Relaxed structures from a DFT study of interstitial Co in BaTiO3 (R3m)

They can include metastable forms and reference structures, such as a clean host or a free molecule. Learned potentials proposed many of the starting structures, and made any amorphous part.

A periodic cell (Ba12CoO36Ti12, charge +2, net moment 1 μB), relaxed in DD-RSH-CAM with forces of up to 0.19 eV/Å left:
61
Lattice="-5.6797 6.5584 -4.6628 2.8399 8.198 4.6628 5.6797 6.5584 -4.6628" pbc="T T T"
O 1.386 12.306 -6.928
O -0.03 14.661 -6.905
O 1.429 17.24 -6.879
O -2.728 9.837 -6.834
O -1.398 12.189 -6.817
Ti 0.1 13.093 -5.949
Co -1.366 10.612 -5.742
Ba 2.845 11.41 -4.725
Ba 0.019 16.368 -4.704
O -2.774 6.551 -4.635
O 4.264 8.983 -4.564
O -1.372 9.062 -4.642
O -0.036 11.393 -4.624
O 1.43 13.877 -4.616
O 4.209 13.903 -4.62
O 2.863 16.251 -4.588
O 2.938 6.469 -4.545
O 1.385 9.015 -4.548
O 1.473 18.819 -4.543
Ti 2.828 14.634 -3.672
Ti 5.624 9.779 -3.616
Ti 0.102 9.73 -3.535
Ba 3.216 17.807 -2.602
Ba -2.843 8.235 -2.413
Ba -0.031 13.046 -2.404
O -2.737 3.19 -2.259
O -1.417 5.76 -2.302
Ba 2.863 8.101 -2.328
O -0.042 8.191 -2.302
O 1.432 10.638 -2.282
O 2.852 13.037 -2.278
Ba 5.635 13.115 -2.342
O -1.318 15.625 -2.25
O 1.434 15.55 -2.285
O 1.31 5.795 -2.175
O 4.198 10.631 -2.235
O -1.488 10.671 -2.243
O -2.85 13.051 -2.208
O 4.418 15.551 -2.227
Ti -0.092 6.541 -1.318
Ti 2.846 11.424 -1.321
Ti -2.842 11.455 -1.296
Ti 0.098 16.257 -1.296
Ti 5.834 16.334 -1.283
Ba 0.035 9.791 -0.058
Ba 2.947 14.713 -0.068
Ba -2.766 14.709 -0.021
O 1.325 2.514 0.136
O -0.093 4.877 0.097
O 4.178 7.412 0.123
O 1.425 7.468 0.134
O 2.839 9.839 0.075
O -1.275 12.311 0.071
O 1.451 12.328 0.055
O 4.382 12.29 0.108
Ba 2.455 5.128 0.2
Ti 2.849 8.26 1.035
Ti 5.787 13.045 1.021
Ti 0.126 13.111 0.989
Ba 2.93 11.483 2.313
O 1.498 9.023 2.448

A periodic cell (Ba12CoO36Ti12, charge +1), relaxed in DD-RSH-CAM with forces of up to 0.16 eV/Å left:
61
Lattice="-5.6797 6.5584 -4.6628 2.8399 8.198 4.6628 5.6797 6.5584 -4.6628" pbc="T T T"
O 2.814 9.747 -6.865
O -2.872 9.832 -6.908
O 1.459 12.234 -6.88
O 0.147 14.672 -6.851
O 1.502 17.236 -6.895
O -1.288 12.327 -6.826
Ti 0.125 13.046 -5.924
Ba -2.782 11.512 -4.686
Ba 0.066 16.38 -4.661
Ba 5.649 6.556 -4.647
O -1.357 9.034 -4.561
O -4.221 9.062 -4.571
Ba 2.881 11.398 -4.642
O 1.516 13.899 -4.562
O 4.277 13.931 -4.594
O 2.86 16.315 -4.585
O -2.906 6.453 -4.543
O 2.798 6.564 -4.498
O 1.419 8.941 -4.519
O 4.399 9.07 -4.491
O 0.076 11.378 -4.538
O -1.41 13.968 -4.47
Ti 2.892 14.71 -3.664
Ti -0.008 9.791 -3.597
Ti 5.777 9.858 -3.626
Co 1.383 7.344 -3.382
Ba -2.805 8.164 -2.377
Ba 0.01 13.088 -2.364
Ba 2.812 17.988 -2.351
O 2.854 13.035 -2.273
Ba 5.705 13.094 -2.331
O 1.299 15.628 -2.27
O -1.339 5.737 -2.195
O 1.434 5.777 -2.224
O 0.035 8.15 -2.234
O 1.529 10.64 -2.207
O -1.412 10.665 -2.24
O 4.3 10.711 -2.192
O -2.801 13.071 -2.194
O -1.426 15.625 -2.187
O 4.279 15.551 -2.246
Ba 3.233 8.33 -2.078
Ti -2.797 11.443 -1.294
Ti 2.865 11.443 -1.275
Ti 5.622 16.334 -1.287
Ti -0.072 16.431 -1.3
Ti -0.024 6.499 -1.245
Ba 2.531 14.586 -0.246
Ba 0.052 9.8 -0.028
O 0.072 4.91 0.081
O 2.878 9.806 0.138
O -1.425 12.254 0.114
O 1.336 12.272 0.113
O 4.283 12.329 0.114
O 7.023 12.334 0.121
O 1.515 7.41 0.154
Ti 2.859 8.173 1.12
Ti -0.088 13.045 1.053
Ti 5.634 13.065 1.064
Ba 2.791 11.456 2.301
O 1.363 9.016 2.482

A periodic cell (Ba12CoO36Ti12, charge +1, net moment 2 μB), relaxed in DD-RSH-CAM with forces of up to 0.11 eV/Å left:
61
Lattice="-5.6797 6.5584 -4.6628 2.8399 8.198 4.6628 5.6797 6.5584 -4.6628" pbc="T T T"
O 2.832 9.745 -6.874
O -2.861 9.819 -6.925
O 1.465 12.243 -6.887
O 1.511 17.228 -6.887
O -1.269 12.331 -6.832
O 0.143 14.684 -6.832
Ti 0.14 13.025 -5.906
O -2.883 6.462 -4.564
Ba 5.654 6.537 -4.638
O -4.205 9.027 -4.572
O -1.362 9.052 -4.582
O 0.073 11.416 -4.554
Ba 2.882 11.389 -4.64
O 1.493 13.9 -4.555
O 4.228 13.943 -4.556
O 2.853 16.33 -4.577
Ba 0.081 16.377 -4.64
O 2.809 6.562 -4.527
O 1.42 8.951 -4.545
O 4.395 9.036 -4.479
O -1.439 13.981 -4.471
Ti 2.873 14.721 -3.655
Ti -0.059 9.819 -3.578
Ti 5.781 9.836 -3.609
Co 1.39 7.348 -3.378
Ba -2.788 8.159 -2.36
Ba -0.028 13.087 -2.37
O -1.374 5.714 -2.262
O 1.536 5.745 -2.294
O 0.042 8.25 -2.316
O -1.411 10.676 -2.261
Ba 5.693 13.083 -2.317
Ba 2.832 17.992 -2.347
O 1.535 10.647 -2.217
O 4.294 10.688 -2.173
O 2.841 13.041 -2.246
O -2.822 13.07 -2.194
O -1.434 15.625 -2.191
O 1.306 15.602 -2.246
O 4.272 15.552 -2.236
Ba 3.3 8.336 -2.051
Ti 2.844 11.444 -1.265
Ti -2.813 11.463 -1.273
Ti 5.637 16.338 -1.302
Ti -0.092 16.428 -1.287
Ti -0.051 6.493 -1.163
Ba 2.498 14.584 -0.283
Ba 2.879 4.961 -0.036
Ba 0.033 9.81 -0.043
O 0.067 4.845 0.127
O 1.492 7.406 0.128
O 2.863 9.8 0.139
O -1.395 12.262 0.12
O 1.363 12.279 0.089
O 4.291 12.323 0.103
O 7.055 12.319 0.111
Ti 2.829 8.187 1.124
Ti 5.63 13.027 1.085
Ti -0.039 13.071 1.082
Ba 2.795 11.488 2.314
O 1.374 9.009 2.463

A periodic cell (Ba12CoO36Ti12, charge -1, net moment 2 μB), relaxed in DD-RSH-CAM with forces of up to 0.13 eV/Å left:
61
Lattice="-5.6797 6.5584 -4.6628 2.8399 8.198 4.6628 5.6797 6.5584 -4.6628" pbc="T T T"
O 2.865 9.847 -6.915
O -1.444 12.252 -6.915
O 1.34 12.264 -6.908
O -0.035 14.643 -6.862
O 1.377 17.2 -6.902
O -2.855 9.729 -6.834
Ti 0.069 13.087 -5.905
Ba 5.668 6.569 -4.658
O -2.855 6.547 -4.563
O 1.405 9.059 -4.586
O 4.277 9.068 -4.565
O -0.029 11.387 -4.566
Ba 2.857 11.508 -4.646
O 1.358 13.801 -4.626
O 2.818 16.345 -4.59
O 2.856 6.536 -4.548
O -1.38 9.003 -4.544
O -1.489 13.893 -4.513
Ba 0.029 16.024 -4.415
Ti -0.004 9.817 -3.619
Ti 5.689 9.914 -3.576
Ti -2.837 4.955 -3.519
Ti 2.844 5.032 -3.514
Ti 2.838 14.782 -3.503
Ba 5.68 13.465 -2.579
Ba 2.793 18.03 -2.369
O 1.444 5.744 -2.275
O -1.32 5.766 -2.279
Ba -2.873 8.233 -2.304
O 0.043 8.177 -2.287
Ba 2.874 8.23 -2.325
O -1.483 10.659 -2.26
O 1.492 10.676 -2.254
Ba -0.019 13.056 -2.296
O 2.885 13.09 -2.273
O 4.277 10.667 -2.242
O -2.899 13.075 -2.24
O -1.404 15.553 -2.187
O 1.358 15.559 -2.169
O 4.334 15.681 -2.21
Ti -0.06 6.617 -1.288
Ti -2.786 11.52 -1.19
Ti 2.79 11.541 -1.214
Ti -0.014 16.362 -1.181
Ti 5.703 16.501 -1.249
Co 5.671 11.517 -1.085
O -1.346 7.368 -0.07
Ba -0.001 9.891 -0.063
Ba 2.829 4.916 0.001
O -1.494 12.235 -0.017
O 1.502 12.242 -0.023
Ba 2.858 14.752 -0.009
O 1.37 2.47 0.138
O 0.024 4.884 0.081
O 1.485 7.442 0.056
O 2.896 9.769 0.118
O 4.295 12.322 0.098
O 7.056 12.301 0.107
Ti 2.848 8.191 1.068
Ba 2.895 11.486 2.309
O 1.392 9.104 2.441

A periodic cell (Ba12CoO36Ti12, charge -1), relaxed in DD-RSH-CAM:
61
Lattice="-5.6797 6.5584 -4.6628 2.8399 8.198 4.6628 5.6797 6.5584 -4.6628" pbc="T T T"
O 2.864 9.843 -6.914
O -1.452 12.259 -6.905
O 1.337 12.272 -6.906
O -0.034 14.65 -6.856
O 1.408 17.167 -6.942
O -2.854 9.725 -6.846
Ti 0.059 13.085 -5.903
Ba 5.668 6.569 -4.654
O 2.853 6.523 -4.556
O -2.855 6.552 -4.567
O 1.405 9.057 -4.588
O 4.274 9.053 -4.585
O -0.028 11.392 -4.568
Ba 2.851 11.51 -4.642
O 1.342 13.816 -4.624
O 2.808 16.352 -4.595
O -1.38 9.007 -4.547
O -1.483 13.908 -4.506
O 1.418 18.881 -4.519
Ba 0.035 16.028 -4.424
Ti -0.003 9.822 -3.615
Ti 5.689 9.911 -3.568
Ti -2.838 4.953 -3.522
Ti 2.844 5.021 -3.519
Ti 2.838 14.782 -3.502
Ba 5.681 13.462 -2.585
Ba 2.799 18.029 -2.359
Ba 0.051 3.294 -2.342
O -1.318 5.769 -2.271
O 1.451 5.751 -2.261
Ba -2.865 8.232 -2.304
O 0.044 8.178 -2.287
Ba 2.873 8.226 -2.33
O 4.245 10.636 -2.284
O -1.474 10.661 -2.257
O 1.483 10.676 -2.252
Ba -0.019 13.056 -2.288
O 2.896 13.084 -2.27
O -1.404 15.551 -2.201
O 1.353 15.559 -2.182
O 4.339 15.667 -2.214
Ti -0.048 6.62 -1.291
Ti -2.792 11.515 -1.19
Ti 2.797 11.534 -1.211
Ti -0.024 16.366 -1.182
Ti 5.711 16.5 -1.244
Co 5.669 11.536 -1.09
O -1.33 7.366 -0.057
Ba -0.001 9.896 -0.059
Ba 2.832 4.916 0.004
O -1.491 12.231 -0.023
O 1.499 12.237 -0.031
Ba 2.852 14.755 -0.007
O 1.371 2.458 0.12
O 0.022 4.883 0.091
O 1.481 7.448 0.072
O 2.908 9.774 0.116
O 4.249 12.346 0.134
Ti 2.851 8.2 1.077
O 2.767 6.516 2.424
O 1.39 9.09 2.432

A periodic cell (Ba12CoO36Ti12, charge +2, net moment 3 μB), relaxed in DD-RSH-CAM with forces of up to 0.10 eV/Å left:
61
Lattice="-5.6797 6.5584 -4.6628 2.8399 8.198 4.6628 5.6797 6.5584 -4.6628" pbc="T T T"
O -1.413 12.321 -6.969
O -2.734 9.749 -6.92
O 2.917 9.813 -6.855
O 1.436 17.19 -6.935
O 1.319 12.345 -6.845
Ti -0.085 13.101 -5.989
Ba -2.836 11.406 -4.727
Ba 0.047 16.351 -4.719
O -2.757 6.474 -4.555
O 2.897 6.545 -4.635
O -1.413 8.978 -4.563
O 4.319 9.02 -4.617
O -0.101 11.43 -4.567
O 2.844 16.398 -4.579
O 1.449 18.891 -4.609
O -4.286 9.009 -4.547
O 1.327 9.066 -4.533
O 1.423 14.037 -4.531
O 4.182 13.977 -4.542
Ba 2.424 11.71 -4.42
Ti -0.055 9.773 -3.618
Ti 2.859 14.824 -3.622
Ti 5.795 9.729 -3.53
Ba 2.84 8.239 -2.415
Ba 5.649 13.042 -2.406
Ba 2.925 18.041 -2.351
O 1.39 5.756 -2.267
Ba -2.813 8.106 -2.326
O 5.649 8.187 -2.289
O -2.827 13.037 -2.284
Ba -0.034 13.112 -2.335
O -1.39 5.676 -2.177
O -0.018 8.12 -2.244
O -1.48 10.634 -2.234
O 1.431 10.679 -2.211
O 4.194 10.667 -2.239
O 2.833 13.054 -2.202
O -1.265 15.538 -2.233
O 1.491 15.581 -2.212
O 4.344 15.607 -2.249
Ti 0.108 6.559 -1.29
Ti -2.823 11.43 -1.317
Ti 2.845 11.452 -1.294
Ti 5.755 16.245 -1.298
Ti 0.152 16.331 -1.28
Co -1.374 4.053 -1.084
Ba -2.743 14.722 -0.071
O 1.433 7.321 0.043
O 4.208 7.341 0.042
Ba 0.022 9.817 -0.035
Ba 2.904 14.703 -0.021
O -0.01 4.84 0.062
O 2.862 9.694 0.066
O -1.313 12.296 0.092
O 1.461 12.266 0.127
O 4.4 12.31 0.064
Ti 2.836 8.074 0.988
Ti 0.086 13.056 1.013
Ti 5.804 13.113 0.987
Ba 3.249 11.227 2.038
O 1.42 8.985 2.38

A periodic cell (Ba12CoO36Ti12, charge +2, atomic moments summing to 1 μB), relaxed in r2SCAN with forces of up to 0.11 eV/Å left:
61
Lattice="-5.6797 6.5584 -4.6628 2.8399 8.198 4.6628 5.6797 6.5584 -4.6628" pbc="T T T"
O 2.778 9.782 -6.915
O -1.358 12.321 -6.89
O 1.415 12.251 -6.929
O 0.108 14.725 -6.924
O 1.457 17.225 -6.939
Ti 0.055 13.042 -5.912
O 4.252 13.93 -4.651
Ba 0.02 16.381 -4.656
O -2.953 6.505 -4.617
O -1.408 9.01 -4.609
O 0.031 11.404 -4.606
Ba 2.829 11.401 -4.65
O 1.461 13.902 -4.614
O 2.826 16.339 -4.62
O 2.702 6.619 -4.482
O 1.395 8.915 -4.543
O 4.323 9.047 -4.549
O -1.418 13.938 -4.518
Ti 2.824 14.732 -3.654
Ti -0.085 9.829 -3.581
Ti 5.719 9.799 -3.591
Co 1.363 7.355 -3.422
Ba -2.839 8.156 -2.377
Ba -0.047 13.071 -2.371
O 2.775 3.297 -2.284
O -1.394 5.733 -2.264
O 1.412 5.808 -2.293
O 0.079 8.13 -2.337
O -1.422 10.626 -2.288
O 1.469 10.618 -2.255
O 2.814 13.036 -2.329
Ba 5.655 13.092 -2.331
O 4.237 15.546 -2.275
O 1.293 15.604 -2.337
Ba 2.779 17.982 -2.341
O 4.281 10.709 -2.241
O -2.84 13.068 -2.23
Ba 3.215 8.355 -2.048
Ti -2.863 11.449 -1.275
Ti 2.812 11.451 -1.276
Ti -0.109 16.367 -1.261
Ti 5.606 16.354 -1.285
Ti -0.087 6.451 -1.173
Ba 2.459 14.557 -0.299
O 1.414 2.491 0.043
O 0.024 4.924 0.03
Ba 2.838 4.938 -0.021
Ba 0.008 9.792 -0.034
Ba 8.451 14.734 0.014
O 1.456 7.391 0.1
O 2.842 9.808 0.129
O -1.457 12.251 0.081
O 1.313 12.251 0.059
O 4.237 12.329 0.075
O 7.022 12.323 0.065
Ti 2.808 8.166 1.128
Ti -0.112 13.037 1.075
Ti 5.615 13 1.114
Ba 2.764 11.457 2.304
O 4.213 9.043 2.434
O 1.346 8.994 2.452
